Relaxed structures from a DFT study of interstitial Cr in GaP (F-43m)

They can include metastable forms and reference structures, such as a clean host or a free molecule. Learned potentials proposed many of the starting structures, and made any amorphous part.

A periodic cell (CrGa27P27, charge +4, net moment 2 μB), relaxed in HSE06:
55
Lattice="-8.178 0 8.178 0 8.178 8.178 -8.178 8.178 0" pbc="T T T"
Ga -0.082 0.09 0.086
Ga -2.673 2.689 0.051
Ga -5.462 5.451 0.151
Ga -2.65 0.09 2.64
Ga -5.448 2.737 2.749
Ga -0.064 2.681 2.666
Ga -2.735 5.45 2.745
Ga -5.457 8.174 2.75
Ga -8.163 5.449 2.751
P -4.09 4.081 4.094
P -6.808 6.793 4.098
P -9.54 9.541 4.126
Ga -10.76 5.465 5.433
Ga -8.163 8.17 5.446
Ga -5.451 0.146 5.456
Ga -8.155 2.739 5.457
Ga -2.747 2.739 5.454
Ga -5.449 5.451 5.456
Ga -0.148 5.462 5.474
Ga -2.737 8.173 5.464
Ga -5.453 10.786 5.452
P -6.81 4.081 6.817
P -9.525 6.82 6.835
P -4.092 6.797 6.814
P -12.24 9.546 6.841
P -6.83 9.511 6.827
P -9.562 12.23 6.834
Ga -5.451 2.737 8.159
Ga -8.165 5.45 8.164
Ga -2.739 5.45 8.158
Ga -10.9 8.186 8.192
Ga -5.443 8.178 8.16
Ga -8.176 10.906 8.183
P -9.543 4.107 9.54
P -6.829 6.823 9.519
P -14.956 9.544 9.548
P -9.542 9.537 9.541
P -4.12 9.546 9.537
P -12.244 12.235 9.512
P -9.54 14.946 9.544
P -12.252 6.818 9.57
P -6.832 12.234 9.576
Ga -5.442 5.449 10.75
Ga -8.183 8.193 10.891
Ga -10.903 10.905 10.904
P -6.838 9.544 12.247
P -9.553 6.825 12.252
P -12.248 9.511 12.261
P -9.518 12.229 12.257
P -14.986 12.25 12.273
P -12.259 14.963 12.268
Cr -13.634 13.646 13.624
P -9.541 9.543 14.965
P -12.267 12.252 14.997
P -14.987 14.96 15.005

A periodic cell (CrGa27P27, charge -2, net moment 2 μB), relaxed in HSE06 with forces of up to 0.11 eV/Å left:
55
Lattice="-8.178 0 8.178 0 8.178 8.178 -8.178 8.178 0" pbc="T T T"
Ga -5.47 5.444 0.027
P -4.076 4.083 4.08
P -6.803 6.804 4.077
P -9.525 9.535 4.083
Ga -5.443 5.446 5.448
Ga -8.182 8.152 5.447
Ga -5.441 10.795 5.434
Ga -10.882 10.896 5.45
Ga -13.605 8.188 5.46
Ga -8.162 13.603 5.485
P -6.807 4.072 6.81
P -9.545 6.796 6.805
P -4.072 6.807 6.806
P -12.241 9.535 6.813
P -6.811 9.501 6.809
P -9.52 12.254 6.821
Ga -8.166 5.453 8.172
Ga -10.893 8.163 8.172
Ga -5.447 8.152 8.181
Ga -0.031 8.19 8.189
Ga -13.613 10.886 8.178
Ga -8.157 10.881 8.169
Ga -10.889 13.614 8.168
P -9.533 4.087 9.521
P -12.252 6.798 9.53
P -14.991 9.541 9.54
P -9.522 9.521 9.536
P -4.088 9.547 9.512
P -12.235 12.246 9.531
P -6.815 12.258 9.537
P -9.536 14.967 9.532
P -6.798 6.795 9.552
Ga -8.18 2.729 10.891
Ga -10.88 5.449 10.899
Ga -13.618 8.159 10.877
Ga -8.157 8.16 10.908
Ga -2.7 8.191 10.86
Ga -10.891 10.877 10.902
Ga -5.446 10.892 10.892
Ga -13.579 13.598 10.872
Ga -8.172 13.618 10.894
P -12.246 9.495 12.248
P -14.97 12.193 12.237
P -9.531 12.258 12.247
P -12.211 15.053 12.21
P -9.502 6.788 12.271
P -6.798 9.525 12.262
Ga -10.871 8.152 13.615
Ga -8.172 10.889 13.611
Cr -13.632 13.596 13.616
Ga -10.874 13.619 13.586
P -9.547 9.552 14.978
P -12.287 12.231 14.968
P -15.017 15.062 15.048
Ga -10.909 10.923 16.333

A periodic cell (CrGa27P27, charge +3, net moment 3 μB), relaxed in HSE06:
55
Lattice="-8.178 0 8.178 0 8.178 8.178 -8.178 8.178 0" pbc="T T T"
Ga -2.672 2.685 0.042
Ga -0.073 0.077 0.067
Ga -5.434 5.441 0.134
Ga -2.639 0.077 2.634
Ga -5.43 2.729 2.734
Ga -0.05 2.673 2.654
Ga -8.139 5.44 2.741
Ga -2.727 5.427 2.732
Ga -5.446 8.144 2.737
P -4.08 4.076 4.086
P -6.792 6.79 4.093
P -9.522 9.525 4.117
Ga -5.441 0.144 5.445
Ga -2.729 2.731 5.436
Ga -5.44 5.431 5.445
Ga -0.137 5.434 5.434
Ga -8.144 8.146 5.439
Ga -2.732 8.147 5.45
Ga -5.437 10.765 5.447
Ga -8.15 2.728 5.451
Ga -10.754 5.436 5.452
P -6.801 4.076 6.803
P -9.507 6.82 6.827
P -4.087 6.793 6.797
P -12.225 9.537 6.832
P -6.816 9.503 6.823
P -9.545 12.226 6.83
Ga -5.447 2.729 8.149
Ga -2.74 5.441 8.144
Ga -8.152 5.433 8.153
Ga -5.434 8.148 8.151
Ga -10.876 8.167 8.183
Ga -8.162 10.881 8.172
P -9.528 4.102 9.528
P -6.828 6.823 9.512
P -14.946 9.527 9.538
P -9.531 9.539 9.532
P -4.109 9.528 9.525
P -12.235 12.225 9.515
P -9.529 14.928 9.532
P -12.228 6.819 9.556
P -6.817 12.227 9.552
Ga -5.447 5.44 10.745
Ga -8.181 8.174 10.88
Ga -10.892 10.882 10.9
P -9.548 6.821 12.232
P -12.241 9.5 12.244
P -6.827 9.538 12.231
P -9.508 12.23 12.241
P -12.224 14.96 12.245
P -14.972 12.223 12.271
Cr -13.637 13.696 13.602
P -9.54 9.533 14.954
P -12.26 12.234 14.978
P -14.997 14.958 15.015

A periodic cell (CrGa27P27, charge +4, net moment 4 μB), relaxed in HSE06:
55
Lattice="-8.178 0 8.178 0 8.178 8.178 -8.178 8.178 0" pbc="T T T"
Ga -0.083 0.086 0.077
Ga -2.676 2.696 0.053
Ga -5.452 5.45 0.14
Ga -2.649 0.086 2.645
Ga -5.444 2.74 2.745
Ga -0.063 2.686 2.662
Ga -8.158 5.455 2.747
Ga -2.739 5.453 2.745
Ga -5.455 8.17 2.743
P -4.091 4.079 4.097
P -6.807 6.797 4.097
P -9.533 9.533 4.124
Ga -2.74 2.741 5.449
Ga -5.45 0.144 5.455
Ga -8.162 2.742 5.46
Ga -10.766 5.446 5.455
Ga -0.144 5.445 5.453
Ga -5.45 5.46 5.455
Ga -8.161 8.169 5.451
Ga -2.739 8.172 5.46
Ga -5.449 10.79 5.457
P -6.808 4.079 6.813
P -9.523 6.82 6.837
P -4.092 6.799 6.814
P -12.242 9.546 6.841
P -6.828 9.509 6.833
P -9.562 12.232 6.841
Ga -5.457 2.74 8.165
Ga -8.162 5.453 8.164
Ga -2.743 5.457 8.163
Ga -10.894 8.189 8.19
Ga -5.445 8.172 8.167
Ga -8.177 10.904 8.185
P -9.542 4.112 9.541
P -6.835 6.824 9.526
P -14.962 9.532 9.548
P -9.541 9.535 9.542
P -4.116 9.538 9.536
P -12.245 12.231 9.521
P -9.539 14.942 9.545
P -12.245 6.819 9.562
P -6.831 12.231 9.567
Ga -5.451 5.449 10.76
Ga -8.187 8.194 10.896
Ga -10.9 10.903 10.905
P -9.556 6.824 12.25
P -6.836 9.545 12.248
P -9.517 12.232 12.25
P -12.251 9.509 12.255
P -14.989 12.23 12.276
P -12.233 14.97 12.253
Cr -13.646 13.697 13.614
P -9.548 9.538 14.966
P -12.265 12.241 14.994
P -15.009 14.97 15.026

A periodic cell (CrGa27P27, charge +2, net moment 4 μB), relaxed in DD-RSH-CAM:
55
Lattice="-8.178 0 8.178 0 8.178 8.178 -8.178 8.178 0" pbc="T T T"
Ga -2.684 2.683 0.048
Ga -0.063 0.087 0.067
Ga -5.46 5.453 0.12
Ga -2.663 0.087 2.666
Ga -5.448 2.74 2.738
Ga -0.044 2.685 2.684
Ga -2.739 5.437 2.741
Ga -8.166 5.454 2.743
Ga -5.456 8.155 2.743
P -4.096 4.087 4.098
P -6.811 6.804 4.1
P -9.532 9.544 4.124
Ga -2.738 2.739 5.45
Ga -10.791 5.452 5.448
Ga -5.456 0.151 5.453
Ga -8.171 2.74 5.461
Ga -5.453 5.447 5.455
Ga -0.118 5.456 5.464
Ga -8.167 8.157 5.453
Ga -2.74 8.155 5.458
Ga -5.452 10.784 5.455
P -6.81 4.088 6.812
P -9.526 6.823 6.839
P -4.096 6.804 6.813
P -6.832 9.514 6.835
P -12.243 9.556 6.844
P -9.559 12.244 6.837
Ga -5.46 2.739 8.17
Ga -8.168 5.436 8.168
Ga -2.74 5.455 8.167
Ga -10.896 8.175 8.19
Ga -5.45 8.157 8.168
Ga -8.182 10.893 8.183
P -9.543 4.106 9.545
P -6.839 6.824 9.527
P -9.545 9.543 9.543
P -4.121 9.541 9.536
P -12.249 12.244 9.525
P -9.541 14.966 9.544
P -12.246 6.824 9.561
P -14.961 9.542 9.554
P -6.836 12.245 9.561
Ga -5.444 5.457 10.788
Ga -8.191 8.177 10.894
Ga -10.905 10.895 10.905
P -9.558 6.825 12.247
P -6.845 9.558 12.242
P -12.227 15.015 12.232
P -12.25 9.513 12.254
P -15.011 12.219 12.253
P -9.525 12.244 12.251
Cr -13.635 13.699 13.629
P -9.551 9.541 14.965
P -12.249 12.22 15.016
P -15.032 15.015 15.038

A periodic cell (CrGa27P27, charge +1, net moment 5 μB), relaxed in DD-RSH-CAM:
55
Lattice="-8.178 0 8.178 0 8.178 8.178 -8.178 8.178 0" pbc="T T T"
Ga -0.044 0.043 0.047
Ga -2.682 2.681 0.048
Ga -5.452 5.451 0.08
Ga -2.683 0.044 2.685
Ga -5.449 2.73 2.732
Ga -0.045 2.682 2.685
Ga -2.735 5.446 2.735
Ga -8.173 5.453 2.736
Ga -5.456 8.169 2.738
P -4.092 4.086 4.095
P -6.814 6.809 4.095
P -9.538 9.537 4.106
Ga -5.456 0.082 5.452
Ga -8.177 2.73 5.459
Ga -2.731 2.73 5.451
Ga -5.454 5.448 5.455
Ga -10.831 5.451 5.456
Ga -0.077 5.455 5.453
Ga -8.171 8.169 5.453
Ga -2.735 8.17 5.458
Ga -5.453 10.833 5.455
P -6.815 4.086 6.816
P -9.531 6.826 6.831
P -4.092 6.809 6.816
P -6.825 9.528 6.829
P -12.256 9.552 6.83
P -9.551 12.256 6.828
Ga -5.458 2.73 8.177
Ga -8.174 5.446 8.173
Ga -2.732 5.454 8.175
Ga -10.903 8.182 8.185
Ga -5.45 8.17 8.173
Ga -8.181 10.901 8.182
P -9.542 4.101 9.545
P -6.832 6.827 9.529
P -14.981 9.537 9.548
P -9.543 9.543 9.544
P -4.102 9.537 9.541
P -12.258 12.256 9.533
P -9.54 14.978 9.545
P -12.256 6.826 9.558
P -6.827 12.254 9.555
Ga -5.456 5.455 10.829
Ga -8.184 8.182 10.902
Ga -10.905 10.901 10.905
P -15.039 12.222 12.224
P -12.224 15.039 12.224
P -9.557 6.826 12.255
P -12.258 9.528 12.261
P -6.831 9.556 12.255
P -9.532 12.254 12.259
Cr -13.628 13.64 13.634
P -9.545 9.537 14.984
P -12.222 12.22 15.044
P -15.038 15.038 15.041

A periodic cell (CrGa27P27, charge -1, net moment 3 μB), relaxed in DD-RSH-CAM:
55
Lattice="-8.178 0 8.178 0 8.178 8.178 -8.178 8.178 0" pbc="T T T"
Ga -0.031 0.028 0.033
Ga -2.693 2.684 0.017
Ga -5.471 5.444 0.052
Ga -2.673 0.028 2.673
Ga -0.012 2.686 2.688
P -4.078 4.073 4.079
P -6.804 6.809 4.077
P -9.526 9.541 4.08
Ga -10.819 5.449 5.422
Ga -5.438 5.439 5.441
Ga -13.614 8.177 5.446
Ga -8.169 8.168 5.436
Ga -5.442 10.8 5.446
Ga -10.895 10.891 5.446
Ga -0.062 5.448 5.466
Ga -2.714 8.165 5.452
P -6.799 4.079 6.805
P -9.518 6.811 6.807
P -4.077 6.805 6.813
P -12.249 9.531 6.807
P -6.813 9.51 6.817
P -9.539 12.245 6.819
Ga -8.168 5.441 8.169
Ga -10.894 8.153 8.166
Ga -5.434 8.163 8.176
Ga -13.611 10.892 8.161
Ga -8.171 10.883 8.171
Ga -10.891 13.612 8.175
P -9.533 4.087 9.533
P -12.256 6.803 9.535
P -6.805 6.802 9.523
P -14.971 9.539 9.533
P -9.527 9.522 9.534
P -4.088 9.542 9.533
P -12.244 12.242 9.528
P -6.817 12.243 9.538
P -9.526 14.978 9.533
Ga -5.413 5.448 10.834
Ga -10.895 5.443 10.896
Ga -13.621 8.163 10.892
Ga -8.162 8.151 10.899
Ga -10.886 10.884 10.895
Ga -5.45 10.89 10.904
Ga -8.166 13.611 10.895
P -12.245 9.513 12.249
P -15.017 12.22 12.232
P -12.184 15.031 12.19
P -9.541 6.811 12.255
P -6.805 9.527 12.259
P -9.518 12.244 12.25
Ga -8.158 10.89 13.619
Cr -13.615 13.622 13.624
P -9.531 9.54 14.978
P -12.221 12.223 15.009
P -15.055 15.031 15.044

A periodic cell (CrGa27P27, charge +4, net moment 2 μB), relaxed in DD-RSH-CAM:
55
Lattice="-8.178 0 8.178 0 8.178 8.178 -8.178 8.178 0" pbc="T T T"
Ga -0.079 0.087 0.082
Ga -2.666 2.683 0.057
Ga -5.466 5.451 0.152
Ga -2.651 0.087 2.643
Ga -5.449 2.735 2.749
Ga -0.068 2.678 2.662
Ga -8.163 5.448 2.75
Ga -2.738 5.451 2.747
Ga -5.458 8.174 2.749
P -4.091 4.079 4.095
P -6.808 6.793 4.097
P -9.54 9.541 4.127
Ga -10.757 5.465 5.43
Ga -8.162 8.171 5.447
Ga -5.45 0.151 5.457
Ga -8.155 2.738 5.455
Ga -2.747 2.737 5.456
Ga -5.449 5.452 5.456
Ga -0.154 5.462 5.478
Ga -2.738 8.174 5.463
Ga -5.453 10.791 5.452
P -6.809 4.079 6.816
P -9.524 6.822 6.836
P -4.091 6.796 6.815
P -12.239 9.547 6.843
P -6.829 9.513 6.829
P -9.566 12.228 6.836
Ga -5.45 2.735 8.159
Ga -2.738 5.45 8.16
Ga -8.162 5.451 8.162
Ga -10.9 8.186 8.191
Ga -5.442 8.177 8.161
Ga -8.177 10.907 8.183
P -9.542 4.113 9.541
P -6.83 6.824 9.519
P -14.957 9.543 9.547
P -9.543 9.536 9.54
P -4.12 9.545 9.538
P -12.243 12.232 9.509
P -9.539 14.947 9.545
P -12.252 6.818 9.569
P -6.833 12.232 9.577
Ga -5.438 5.449 10.747
Ga -8.184 8.193 10.892
Ga -10.902 10.906 10.903
P -6.839 9.545 12.245
P -9.555 6.827 12.251
P -12.249 9.513 12.26
P -15.001 12.249 12.26
P -9.515 12.227 12.255
P -12.258 14.973 12.264
Cr -13.633 13.637 13.626
P -9.54 9.543 14.964
P -12.25 12.247 15.011
P -14.993 14.971 15.007

A periodic cell (CrGa27P27, charge -2, net moment 2 μB), relaxed in DD-RSH-CAM:
55
Lattice="-8.178 0 8.178 0 8.178 8.178 -8.178 8.178 0" pbc="T T T"
Ga -0.031 0.008 0.021
Ga -2.694 2.694 0.01
Ga -5.452 5.446 0.053
Ga -2.685 0.007 2.681
Ga -0.018 2.687 2.687
P -4.072 4.077 4.082
P -6.813 6.804 4.077
P -9.533 9.536 4.08
Ga -10.845 5.444 5.425
Ga -5.438 5.445 5.438
Ga -8.177 8.163 5.439
Ga -2.708 8.154 5.446
Ga -5.441 10.8 5.438
Ga -5.436 0.039 5.451
Ga -10.888 10.893 5.451
Ga -8.202 13.617 5.466
P -6.799 4.084 6.804
P -9.526 6.805 6.807
P -4.074 6.8 6.812
P -12.245 9.537 6.819
P -6.816 9.513 6.816
P -9.526 12.253 6.813
Ga -8.17 5.44 8.173
Ga -10.885 8.164 8.172
Ga -5.435 8.163 8.175
Ga -13.62 10.891 8.171
Ga -8.162 10.889 8.173
Ga -10.891 13.609 8.168
P -9.538 4.083 9.533
P -12.248 6.816 9.537
P -6.805 6.806 9.523
P -14.983 9.53 9.53
P -9.52 9.526 9.538
P -4.079 9.54 9.531
P -12.25 12.248 9.527
P -6.807 12.253 9.539
P -9.532 14.967 9.531
Ga -5.426 5.434 10.839
Ga -10.889 5.448 10.898
Ga -13.623 8.161 10.891
Ga -8.157 8.157 10.901
Ga -10.889 10.887 10.894
Ga -5.441 10.893 10.898
Ga -8.169 13.612 10.896
P -12.241 9.51 12.245
P -15.01 12.195 12.21
P -12.219 15.043 12.209
P -9.525 6.804 12.261
P -6.81 9.54 12.256
P -9.529 12.253 12.254
Ga -8.166 10.895 13.62
Cr -13.628 13.597 13.621
P -9.535 9.537 14.974
P -12.237 12.208 15.012
P -15.019 15.051 15.039

A periodic cell (CrGa27P27, charge +3, net moment 3 μB), relaxed in DD-RSH-CAM:
55
Lattice="-8.178 0 8.178 0 8.178 8.178 -8.178 8.178 0" pbc="T T T"
Ga -2.669 2.685 0.037
Ga -0.061 0.051 0.054
Ga -5.429 5.442 0.123
Ga -2.649 0.05 2.646
Ga -5.428 2.723 2.73
Ga -0.042 2.675 2.658
Ga -8.15 5.438 2.735
Ga -2.728 5.434 2.733
Ga -5.444 8.157 2.738
P -4.08 4.07 4.087
P -6.799 6.789 4.083
P -9.523 9.518 4.099
Ga -5.438 0.125 5.444
Ga -2.724 2.723 5.434
Ga -5.44 5.439 5.442
Ga -0.126 5.439 5.429
Ga -8.147 8.156 5.439
Ga -5.437 10.791 5.449
Ga -8.156 2.725 5.455
Ga -10.761 5.44 5.455
Ga -2.736 8.158 5.451
P -6.795 4.071 6.801
P -9.504 6.82 6.829
P -4.081 6.787 6.803
P -12.234 9.538 6.83
P -6.819 9.512 6.822
P -9.545 12.227 6.821
Ga -5.432 8.159 8.149
Ga -5.451 2.725 8.16
Ga -8.153 5.431 8.154
Ga -2.73 5.441 8.154
Ga -10.882 8.172 8.18
Ga -8.166 10.89 8.175
P -9.531 4.097 9.533
P -6.826 6.824 9.504
P -14.961 9.513 9.536
P -9.527 9.528 9.533
P -4.094 9.522 9.526
P -12.241 12.227 9.517
P -9.527 14.935 9.533
P -12.233 6.821 9.558
P -6.812 12.227 9.553
Ga -5.454 5.442 10.755
Ga -8.173 8.173 10.887
Ga -10.888 10.888 10.893
P -9.554 6.824 12.238
P -12.24 9.514 12.245
P -6.824 9.538 12.24
P -15.002 12.211 12.239
P -9.512 12.226 12.245
P -12.204 14.981 12.223
Cr -13.64 13.686 13.599
P -9.537 9.522 14.963
P -12.23 12.223 15.007
P -15.016 14.983 15.035

A periodic cell (CrGa27P27, charge +4, net moment 4 μB), relaxed in DD-RSH-CAM with forces of up to 0.16 eV/Å left:
55
Lattice="-8.178 0 8.178 0 8.178 8.178 -8.178 8.178 0" pbc="T T T"
Ga -0.083 0.078 0.077
Ga -2.671 2.694 0.058
Ga -5.455 5.453 0.133
Ga -2.649 0.078 2.645
Ga -5.443 2.739 2.743
Ga -0.064 2.686 2.662
Ga -8.159 5.457 2.746
Ga -2.738 5.455 2.745
Ga -5.455 8.174 2.741
P -4.091 4.077 4.097
P -6.807 6.798 4.097
P -9.536 9.528 4.117
Ga -2.737 2.74 5.449
Ga -5.449 0.133 5.456
Ga -8.163 2.74 5.461
Ga -10.773 5.45 5.453
Ga -0.138 5.447 5.455
Ga -5.45 5.46 5.455
Ga -8.163 8.173 5.45
Ga -2.738 8.176 5.46
Ga -5.449 10.808 5.457
P -6.808 4.077 6.814
P -9.523 6.82 6.836
P -4.092 6.799 6.814
P -12.244 9.545 6.839
P -6.825 9.512 6.83
P -9.562 12.229 6.84
Ga -5.458 2.739 8.168
Ga -8.162 5.455 8.165
Ga -2.742 5.458 8.164
Ga -10.896 8.19 8.188
Ga -5.445 8.176 8.168
Ga -8.177 10.904 8.183
P -9.541 4.113 9.542
P -6.833 6.824 9.526
P -14.969 9.528 9.546
P -9.541 9.534 9.542
P -4.111 9.533 9.538
P -12.245 12.229 9.521
P -9.539 14.939 9.544
P -12.246 6.819 9.562
P -6.83 12.229 9.567
Ga -5.45 5.45 10.766
Ga -8.185 8.194 10.898
Ga -10.901 10.903 10.906
P -12.217 14.99 12.233
P -9.556 6.824 12.251
P -12.254 9.512 12.258
P -6.833 9.542 12.251
P -15.011 12.223 12.253
P -9.517 12.23 12.25
Cr -13.646 13.69 13.614
P -9.546 9.533 14.971
P -12.242 12.231 15.017
P -15.029 14.99 15.042

A periodic cell (CrGa27P27, net moment 4 μB), relaxed in DD-RSH-CAM with forces of up to 0.11 eV/Å left:
55
Lattice="-8.178 0 8.178 0 8.178 8.178 -8.178 8.178 0" pbc="T T T"
Ga -5.441 8.126 2.744
Ga -2.796 5.459 2.767
Ga -8.212 10.884 2.78
P -4.125 4.058 4.098
P -6.848 6.805 4.078
P -9.571 9.523 4.094
Ga -5.45 5.466 5.412
Ga -2.777 8.115 5.409
Ga -8.197 8.167 5.448
Ga -2.747 2.704 5.451
Ga -5.47 10.885 5.457
Ga -8.201 13.599 5.453
P -6.783 4.107 6.759
P -9.559 6.808 6.799
P -4.112 6.796 6.821
P -12.27 9.502 6.8
P -6.828 9.522 6.813
P -9.56 12.243 6.811
Cr -8.203 2.733 8.16
Ga -8.207 5.495 8.187
Ga -10.911 8.152 8.177
Ga -5.468 8.162 8.18
Ga -13.563 10.881 8.159
Ga -8.198 10.881 8.173
Ga -2.795 10.874 8.189
Ga -10.914 13.608 8.169
Ga -5.48 13.602 8.18
Ga -8.201 16.279 8.178
P -12.289 6.796 9.528
P -6.816 6.8 9.544
P -9.556 9.521 9.537
P -6.837 12.243 9.538
P -12.273 12.261 9.545
P -9.568 14.973 9.544
P -9.607 4.144 9.589
P -14.963 9.505 9.564
P -4.112 9.518 9.557
Ga -8.2 8.146 10.89
Ga -10.915 10.881 10.893
Ga -5.481 10.879 10.903
Ga -13.642 13.609 10.905
Ga -8.197 13.608 10.891
Ga -10.918 16.334 10.907
P -6.822 9.498 12.249
P -9.551 6.792 12.264
P -12.287 9.531 12.261
P -15.002 12.254 12.27
P -9.568 12.263 12.251
P -12.281 14.972 12.271
Ga -8.192 10.874 13.536
Ga -10.916 13.608 13.633
Ga -13.648 16.324 13.628
P -9.595 9.491 14.933
P -12.289 12.256 14.993
P -15.008 14.963 14.982
